Simulation summary

formula	space group	case	method	remark	result	measured
LaSc₅Rh₄	No. 123	neutral missing Rh atom (V_Rh) (site 1 of 2), 40-atom cell, from the pure elements	r2SCAN+SOC	doubtful: it includes the strain energy of another functional's geometry	energy of formation 2.6 eV	-
RhPt4	-	(110) film, about 9 Å thick ({210} on the underlying cubic axes), with Co for the outermost Pt	HLE17	-	calculated band gap 0.0 eV	-
Mo₂SSe₂Te	No. 8	Te-site Bi (Bi_Te) (site 2 of 2), 1 in 4	LDA	doubtful: it includes the strain energy of another functional's geometry	ΔE_sub 1.4 eV	-
Cu7PtAu	Imm2	-	GGA-PBEsol	-	ΔE_f -0.1 eV/atom	-
pyrite-type PdN₂	-	Pd-site As (As_Pd), 25% As	r²SCAN	-	lattice parameter a 4.893 Å; avg. dopant–NN distance (6 neighbors) 2.133 Å	-
(112̄0)-oriented La₂Pt₃NiIn₂ surface	No. 156	11.4 Å film	HISS	-	calculated band gap 0.0 eV	-
ScHfCoZn	P4mm	(110) surface, 6.7 Å film	r²SCAN	-	γ_surf 1.8 J m-2	-
AgInSe2	R-3m	(11-20) surface, 3.9 Å film	PET-OMat-S (machine-learned potential)	-	γ_surf 0.0 J m-2	-
low-temperature orthorhombic NaCN	Pmmn	(001) surface, 19.4 Å film	LDA	doubtful: it includes the strain energy of another functional's geometry	γ_surf 0.5 J m-2	-
wurtz-stannite MgCu₂SiS₄	-	-	LDA	-	calculated max. energy gap near E_F 1.898 eV; calculated highest occupied to lowest unoccupied eigenvalue gap 1.898 eV	band gap 3.2 eV (powder, UV/Vis/NIR diffuse reflectance)
RuPtZnAl	F-43m	-	BEEF-vdW	-	N(E) within ~0.4 eV of E_F 0.333 states/eV per atom	-
Mg₂AuAg	No. 123	neutral Au-on-Ag antisite defect (Au_Ag), 32-atom cell, from the pure elements	r²SCAN	-	energy of formation -0.8 eV	-
Sr₅Ag₂In	No. 69	neutral In-on-Ag antisite defect (In_Ag) (site 2 of 2), 32-atom cell, from the pure elements	vdW-DF3-opt2	doubtful: it includes the strain energy of another functional's geometry	energy of formation -0.1 eV	-
Pb₂Bi₂S₅	No. 164	-	r2SCAN+rVV10	-	directionally averaged hole effective mass (harmonic mean) 0.845 m₀	-
TiTaMn	-	(110) film, about 11 Å thick, with Fe for the outermost Mn	HSE06	-	electron work function 4.3 eV	-
CrMoCN	No. 164	neutral interstitial N (Nᵢ), 32-atom cell, from the pure elements	optB88-vdW	doubtful: it includes the strain energy of another functional's geometry	energy of formation 3.7 eV	-